Experimentally, unstrained BaTiO3 (Amm2) has a volume of 12.87 Å³/atom (diffraction). PET-MAD-S 1.6+D3(BJ) (machine-learned potential) gives orthorhombic barium titanate (biaxially strained by -0.8% in the (001) plane) a volume of 12.7 Å³ per atom. PET-OMat-S (machine-learned potential) predicts that Cs6CdZnCl10 (I-42m) has a volume of 37.7 Å³ per atom.